## defect chalcopyrite ZnGa2Te4
DFT-PBEsol results
ρ_calc: 5.734 g/cc
mean nearest-neighbour distance: 2.635 angstrom
a: 5.930 angstrom
unit-cell edge length c: 11.78 angstrom
⟨dNN⟩ (Te site, 3-fold coordination): 2.638 angstrom
observed: density 5.67 g/cm³ (defect chalcopyrite, structure uncertain), a = 5.93, c = 11.859 Å (X-ray powder diffraction)

## zinc-blende GaAs in F-43m, -1.5% uniaxial strain along [001]
DFT-PBEsol results
ρ_calc: 5.244 g/cc
mean nearest-neighbour distance: 2.460 angstrom
minimum distance from As to its nearest neighbors: 2.460 angstrom
distance from As to its farthest first-shell neighbor: 2.460 angstrom
mean ε_trans: 0.490 %
observed: unstrained GaAs (cubic, F-43m): density 5.31 g/cm³ (298 K)

## NaCl-type SrS, ε_biax = +1.2% in the (001) plane
DFT-PBEsol results
ρ_calc: 3.664 g/cc
mean nearest-neighbour distance: 2.973 angstrom
minimum distance from S to its nearest neighbors: 2.973 angstrom
distance from S to its farthest first-shell neighbor: 3.020 angstrom
strain component in the direction normal to (001): -0.359 %
observed: unstrained SrS (cubic, Fm-3m): density 3.7 g/cm³ (288 K)

## rocksalt InN
DFT-PBEsol results
ρ_calc: 8.523 g/cc
mean nearest-neighbour distance: 2.324 angstrom
a: 4.648 angstrom
⟨dNN⟩ (N site, 6-fold coordination): 2.324 angstrom
observed: InN (wurtzite, P63mc): density 6.813 g/cm³ (300 K, X-ray density)

## N1 Ti1 W1 in Pmn21
DFT-PBEsol results
ρ_calc: 11.51 g/cc
mean nearest-neighbour distance: 2.058 angstrom
a: 2.920 angstrom
b-axis length: 5.192 angstrom
unit-cell edge length c: 4.676 angstrom
⟨dNN⟩ (W site, 3-fold coordination): 2.099 angstrom

## Ga1 In1 N2 in R3m
DFT-PBEsol results
ρ_calc: 6.604 g/cc
mean nearest-neighbour distance: 1.992 angstrom
a: 3.347 angstrom
unit-cell edge length c: 16.53 angstrom
⟨dNN⟩ (Ga site, 4-fold coordination): 1.998 angstrom

## rock-salt CaS in Fm-3m, +0.75% biaxial strain in the (001) plane
DFT-PBEsol results
ρ_calc: 2.650 g/cc
mean nearest-neighbour distance: 2.809 angstrom
minimum distance from S to its nearest neighbors: 2.809 angstrom
distance from S to its farthest first-shell neighbor: 2.837 angstrom
strain component in the direction normal to (001): -0.248 %
observed: unstrained CaS (rock salt, Fm-3m): density 2.602 g/cm³ (298 K, X-ray density)

## B2 TiRu in Pm-3m, +3% biaxial strain in the (110) plane
DFT-PBEsol results
ρ_calc: 8.459 g/cc
mean nearest-neighbour distance: 2.621 angstrom
minimum distance from Ru to its nearest neighbors: 2.621 angstrom
distance from Ru to its farthest first-shell neighbor: 2.717 angstrom
strain component in the direction normal to (110): -2.508 %

## K1 O1 in P63/mmc
DFT-PBEsol results
ρ_calc: 2.626 g/cc
mean nearest-neighbour distance: 2.120 angstrom
a: 4.263 angstrom
⟨dNN⟩ (K site, 6-fold coordination): 2.717 angstrom
observed: K1 O1 (Cmce): density 2.4 g/cm³

## As2 B2 Ga1 Sb1 in I-4m2
DFT-PBEsol results
ρ_calc: 5.606 g/cc
mean nearest-neighbour distance: 2.213 angstrom
a: 3.675 angstrom
unit-cell edge length c: 15.92 angstrom
⟨dNN⟩ (B site, 4-fold coordination): 2.210 angstrom

## Cd1 Se1 in P63/mmc
DFT-PBEsol results
ρ_calc: 6.997 g/cc
mean nearest-neighbour distance: 2.832 angstrom
a: 3.993 angstrom
unit-cell edge length c: 6.580 angstrom
shortest distance between cadmium and a neighbouring atom: 2.832 angstrom
observed: Cd1 Se1 (P63mc): density 5.74 g/cm³ (300 K)

## NiAgRu2 in I4/mmm
DFT-PBEsol results
ρ_calc: 11.42 g/cc
mean nearest-neighbour distance: 2.588 angstrom
a: 3.660 angstrom
unit-cell edge length c: 8.003 angstrom
⟨dNN⟩ (Ru site, 12-fold coordination): 2.670 angstrom

## Ag1 Mg2 Ni1 Sb2 in P-4m2
DFT-PBEsol results
ρ_calc: 6.276 g/cc
mean nearest-neighbour distance: 2.649 angstrom
average distance from Ni to its 8 nearest neighbors: 2.632 angstrom
average distance from Ag to its 8 nearest neighbors: 2.776 angstrom

## Al1 C1 W1 Zr1 in P-6m2
DFT-PBEsol results
ρ_calc: 8.843 g/cc
mean nearest-neighbour distance: 2.346 angstrom
a: 3.129 angstrom
unit-cell edge length c: 13.91 angstrom
⟨dNN⟩ (Zr site, 3-fold coordination): 2.242 angstrom

## Co2 Hf1 Si2 in I4/mmm
DFT-PBEsol results
ρ_calc: 9.035 g/cc
mean nearest-neighbour distance: 2.342 angstrom
a: 3.689 angstrom
unit-cell edge length c: 9.522 angstrom
⟨dNN⟩ (Co site, 4-fold coordination): 2.214 angstrom

## Cu1 K1 Te1 in P4/nmm
DFT-PBEsol results
ρ_calc: 4.887 g/cc
mean nearest-neighbour distance: 2.916 angstrom
a: 4.517 angstrom
unit-cell edge length c: 7.669 angstrom
⟨dNN⟩ (Cu site, 4-fold coordination): 2.688 angstrom

## Al1 In2 N3 in Imm2
DFT-PBEsol results
ρ_calc: 6.071 g/cc
mean nearest-neighbour distance: 1.982 angstrom
a: 3.359 angstrom
b-axis length: 10.16 angstrom
unit-cell edge length c: 4.787 angstrom
⟨dNN⟩ (In site, 4-fold coordination): 2.152 angstrom

## CSi3 in P-4m2
DFT-PBEsol results
ρ_calc: 2.743 g/cc
mean nearest-neighbour distance: 2.051 angstrom
a: 3.411 angstrom
unit-cell edge length c: 5.011 angstrom
⟨dNN⟩ (C site, 4-fold coordination): 1.977 angstrom

## rock-salt CaSe in Fm-3m
DFT-PBEsol results
ρ_calc: 3.924 g/cc
mean nearest-neighbour distance: 2.931 angstrom
a: 5.863 angstrom
⟨dNN⟩ (Ca site, 6-fold coordination): 2.931 angstrom
observed: density 3.806 g/cm³, a = 5.91 Å (host lattice for dilute Eu2+ doping)

## K1 O3 Ta1 in Pm-3m, ε_biax = -0.75% in the (001) plane
DFT-PBEsol results
ρ_calc: 7.094 g/cc
mean nearest-neighbour distance: 2.148 angstrom
minimum distance from Ta to its nearest neighbors: 1.980 angstrom
distance from Ta to its farthest first-shell neighbor: 2.000 angstrom
strain component in the direction normal to (001): 0.262 %
observed: unstrained K1 O3 Ta1 (perovskite type, Pm-3m): density 7.013 g/cm³ (X-ray cell volume)

## As1 Li4 P3 Zn4 in P-43m
DFT-PBEsol results
ρ_calc: 4.044 g/cc
mean nearest-neighbour distance: 2.471 angstrom
a: 5.725 angstrom
average distance from P to its 8 nearest neighbors: 2.469 angstrom
average distance from As to its 8 nearest neighbors: 2.510 angstrom

## O4 Ti1 Zr1 in I41/amd
DFT-PBEsol results
ρ_calc: 4.605 g/cc
mean nearest-neighbour distance: 1.850 angstrom
a: 6.791 angstrom
unit-cell edge length c: 6.352 angstrom
⟨dNN⟩ (Ti site, 4-fold coordination): 1.798 angstrom
observed: O4 Ti1 Zr1 (orthorhombic, Pbcn): density 5.15 g/cm³ (theoretical density from unit cell)

## Ag1 Al1 Ni1 Ti1 in P4mm
DFT-PBEsol results
ρ_calc: 7.019 g/cc
mean nearest-neighbour distance: 2.564 angstrom
a: 2.866 angstrom
unit-cell edge length c: 6.954 angstrom
⟨dNN⟩ (Ag site, 14-fold coordination): 2.935 angstrom

## Pb1 Te1 in P-6m2
DFT-PBEsol results
ρ_calc: 8.245 g/cc
mean nearest-neighbour distance: 3.249 angstrom
a: 4.334 angstrom
unit-cell edge length c: 4.146 angstrom
⟨dNN⟩ (Pb site, 6-fold coordination): 3.249 angstrom
observed: Pb1 Te1 (Fm-3m): density 8.2379 g/cm³ (single crystal, 303.2 K)

## In1 Na1 O2 in R-3m
DFT-PBEsol results
ρ_calc: 5.659 g/cc
mean nearest-neighbour distance: 2.267 angstrom
a: 3.245 angstrom
unit-cell edge length c: 16.39 angstrom
⟨dNN⟩ (O site, 6-fold coordination): 2.324 angstrom
observed: a = 3.235, c = 16.35 Å (CsCl2I type)

## D022 VAl3 in I4/mmm
DFT-PBEsol results
ρ_calc: 3.808 g/cc
mean nearest-neighbour distance: 2.641 angstrom
a: 3.736 angstrom
unit-cell edge length c: 8.244 angstrom
⟨dNN⟩ (V site, 12-fold coordination): 2.735 angstrom
observed: a = 3.78, c = 8.33 Å (D0_22)

## Pt in Fm-3m, -1.2% biaxial strain in the (001) plane
DFT-PBEsol results
ρ_calc: 21.72 g/cc
mean nearest-neighbour distance: 2.737 angstrom
minimum distance from Pt to its nearest neighbors: 2.737 angstrom
distance from Pt to its farthest first-shell neighbor: 2.777 angstrom
strain component in the direction normal to (001): 1.630 %
observed: unstrained Pt (native platinum, Fm-3m): density 21.5 g/cm³

## B1 N1 in F-43m, ε_biax = -3% in the (001) plane
DFT-PBEsol results
ρ_calc: 3.682 g/cc
mean nearest-neighbour distance: 1.538 angstrom
minimum distance from B to its nearest neighbors: 1.538 angstrom
distance from B to its farthest first-shell neighbor: 1.538 angstrom
strain component in the direction normal to (001): 1.361 %
observed: unstrained B1 N1 (cubic, zincblende, F-43m): density 3.48 g/cm³ (theoretical density)

## C1 Mo1 Si1 V1 in P3m1
DFT-PBEsol results
ρ_calc: 6.648 g/cc
mean nearest-neighbour distance: 2.223 angstrom
a: 2.855 angstrom
unit-cell edge length c: 6.619 angstrom
⟨dNN⟩ (V site, 3-fold coordination): 2.098 angstrom

## Ga2 P1 Sb1 in I-42d
DFT-PBEsol results
ρ_calc: 5.079 g/cc
mean nearest-neighbour distance: 2.437 angstrom
a: 5.777 angstrom
unit-cell edge length c: 11.45 angstrom
⟨dNN⟩ (Sb site, 4-fold coordination): 2.628 angstrom

## beta-PbO2 in P42/mnm
DFT-PBEsol results
ρ_calc: 9.306 g/cc
mean nearest-neighbour distance: 2.174 angstrom
a: 4.999 angstrom
unit-cell edge length c: 3.416 angstrom
⟨dNN⟩ (Pb site, 6-fold coordination): 2.181 angstrom
observed: density 9.63 g/cm³ (plattnerite, calculated from X-ray cell), a = 4.93, c = 3.37 Å (rutile)

## zincblende CdTe in F-43m, ε_biax = +1.5% in the (001) plane
DFT-PBEsol results
ρ_calc: 5.771 g/cc
mean nearest-neighbour distance: 2.821 angstrom
minimum distance from Te to its nearest neighbors: 2.821 angstrom
distance from Te to its farthest first-shell neighbor: 2.821 angstrom
strain component in the direction normal to (001): -2.054 %
observed: unstrained CdTe (F-43m): density 5.85 g/cm³ (300 K)